C32H40N2S2 (P-1): theory against experiment

### Volume
| source | value | notes |
|---|---|---|
| r2SCAN+rVV10 | 8.72 Å³/atom | calculated |
| expt. | 9.28 Å³/atom | 100 K, diffraction |